Simulation summary

PET-OMat-S (machine-learned potential) run on CoInTaTi in P4mm finished: bulk elastic modulus = 132 GPa
rVV10 run on NbS₂Se₂Sn in P-3m1 finished: N(E) within ~0.2 eV of EF = 0.415 states/eV per atom
r2SCAN meta-GGA run on rock-salt InN in Fm-3m, at 1 GPa finished: Voigt–Reuss–Hill shear modulus = 111.3 GPa, Young's modulus E in the Hill approximation = 279.4 GPa, stiffness matrix element C11 = 301.9 GPa, stiffness matrix element C12 = 135.1 GPa, stiffness matrix element C44 = 134.9 GPa
GGA-PBEsol run on B₂CoFe in Amm2, (100) plane strained biaxially by +3% finished: cell volume per atom = 7.9 Å3/atom
DD-RSH-CAM run on GeO₈Sn₃ in C222 finished: theoretical bandgap = 4.99 eV
HSE06 hybrid DFT run on Mg₃Se₅TeZn₃ in P3m1 finished: strong-absorption onset (α = 10 μm⁻¹) = 3.820 eV, optical reflectivity at a wavelength of 589 nm = 17.65 %, refractive index at 589 nm = 2.449, imaginary part of the refractive index at 589 nm = 0.013, refractive index at 193 nm = 2.454, imaginary part of the refractive index at 193 nm = 1.823
rev-vdW-DF2 run on C₂F₆S₂Se₆Zn in R-3 finished: N(E) within ~0.4 eV of EF = 0.126 states/eV per atom
r2SCAN meta-GGA run on CuMgSb₄Sn₂ in I-4 finished: cell volume per atom = 32.1 Å3/atom
GGA-PBEsol run on AuF₆Ta in P4₂/mcm finished: cell volume per atom = 15.1 Å3/atom
PET-OMat-S (machine-learned potential) run on Mg₂MnSc₂ in I4/mmm finished: stiffness matrix element C44 = 43.20 GPa, ν (Hill average) = 0.263, vL (polycrystal) = 5.167 km s⁻¹, polycrystalline transverse sound velocity = 2.930 km s⁻¹, θD^el = 354.3 K
GGA-PBEsol run on F₆Fr₂Pt in Fm-3m finished: median energy of optical transitions = 11.38 eV
HSE06 hybrid DFT run on BaCu₂O₂ in I4₁/amd finished: cell volume per atom = 16.7 Å3/atom; vs measured: volume 16.48 Å³/atom (diffraction)
GGA-PBEsol run on AgCu₂Mg₄Rh in R-3m finished: cell volume per atom = 15.6 Å3/atom
HISS+SOC run on Au₆InPd in I4/mmm finished: theoretical bandgap = 0.00 eV
r2SCAN+rVV10+SOC run on HgPb₂SnTe₄ in P2/m (remark: doubtful: it includes the strain energy of another functional's geometry) finished: E_f = -0.27 eV atom⁻¹
HSE06+D3 run on Cl₅HSi₂ in P2₁/c, +1.2% uniaxial deformation along [001] finished: theoretical direct gap Eg,dir = 6.194 eV
HSE06 hybrid DFT run on CO₆Si₂ in C2 finished: theoretical direct gap Eg,dir = 8.335 eV
MACE-MPA-0 (machine-learned potential) run on InMg₅Pd in P4/mmm finished: bulk elastic modulus = 43 GPa
PET-OMat-S (machine-learned potential) run on Mg3SnSe4 in I-42m finished: cell volume per atom = 29.7 Å3/atom
r2SCAN meta-GGA run on MgAlInHfO6 in R3 finished: cell volume per atom = 11.0 Å3/atom
PBEsol+DMFT run on Fe₂Ni₃V in P4/mmm, +2.4% (001) biaxial strain, out-of-plane dimension fixed finished: largest screened d-shell local moment in the paramagnetic phase = 2.289 μ_B, largest instantaneous d-electron local moment = 2.622 μ_B
MACE-MPA-0 (machine-learned potential) run on Sc2Ni9Ga in P4/mmm finished: E_f = -0.37 eV atom⁻¹
PBEsol+DMFT run on CoFe₃Mn₂ in C2/m, (001) plane strained biaxially by -0.8% finished: largest screened d-shell local moment in the paramagnetic phase = 0.852 μ_B, largest instantaneous d-electron local moment = 2.228 μ_B, mass enhancement m*/m = 1.944
HSE06 hybrid DFT run on AsPPb₂Rb₂ in R3m finished: theoretical bandgap = 0.70 eV